| Compound | Symmetry | Case | Method | Remark | Result | measured |
|---|---|---|---|---|---|---|
| Co2La2O3Se2 | I4/mmm | (100) facet, 4.0 Å thick layer | HSEsol | not the ground state; doubtful: this k-mesh is coarse for a metal | work function φ 4.78 eV | - |
| TiMo2 | Fmmm | (001) surface, 6.6 Å film | DFT (PBE) | - | mean density of states in a window of roughly ±0.2 eV centred on E_F 1.166 states/eV per atom | - |
| InS | - | neutral S vacancy in a sheet, 36-atom cell | DFT (PBEsol) | - | calculated largest eigenvalue gap in the neighborhood of the Fermi level 1.071 eV; calculated energy separation between the highest filled and lowest empty states 1.071 eV | - |
| anti-NiAs-type NbN | - | (10-10) facet, 5.2 Å thick layer | DFT (PBEsol) | - | mean density of states in a window of roughly ±0.2 eV centred on E_F 0.756 states/eV per atom | - |
| ZrHf2Se6 | C2/m | Bi(Se) defect (next to 3 Hf), substituted fraction x = 1/36 | PET-OMat-S+D3(BJ) (machine-learned potential) | - | energy of substitution 2.77 eV | - |
| Co | - | (111) slab, ca. 8 Å thick, outermost cobalt exchanged for rhodium | MS2 | - | net spin moment 1.35 μB/atom | - |
| AlGa2ScN4 | P-42m | Al(Ga)^{0} defect, 32-atom supercell, referenced to the pure elements | DFT (PBEsol) | - | E_f -1.70 eV | - |
| PtCrTe2 | P-3m1 | (11-20) facet, 6.2 Å thick layer | DFT-LDA | doubtful: it includes the strain energy of another functional's geometry | γ_surf 0.69 J/m2 | - |
| CoB | Pnma | - | DFT (PBEsol) | - | V/N 7.5 Å3/atom | volume 7.86 Å³/atom (diffraction) |
| Si2CGe | P3m1 | V(Ge)^{0} defect (site 1 of 2), simulation box of 32 atoms | DFT (PBE) | - | mean density of states in a window of roughly ±0.4 eV centred on E_F 0.151 states/eV per atom | - |
| Zn2Mg2SSeTe2 | Pm | - | DFT (PBEsol) | - | E_form -0.77 eV/atom | - |
| ZrHfTiGeO8 | Pm | - | DFT (PBEsol) | - | hole eff. mass (directional harmonic avg.) 2.867 m_0; ΔH_mix relative to ZrTi2GeO8 (Pm) and ZrHf2GeO8 (Pm) 7.016 meV atom⁻¹ | - |
| AlGaInAs3 | P3m1 | (11-20) facet, 8.2 Å thick layer | DFT (PBEsol) | - | calculated lowest direct bandgap 1.252 eV | - |
| Ni3IrGe2Si2 | I4mm | neutral Ni-on-Ir antisite, 32-atom cell | DFT (PBE) | - | mean density of states in a window of roughly ±0.4 eV centred on E_F 0.234 states/eV per atom | - |
| Ta3Zr2 | R-3m | (0001) facet, 4.9 Å thick layer | DFT (PBE) | - | work function φ 3.14 eV | - |
| ScSbSeTe2 | R3m | two-dimensional crystal, 1 layer thick | rVV10 | - | calculated lowest direct bandgap 1.063 eV | - |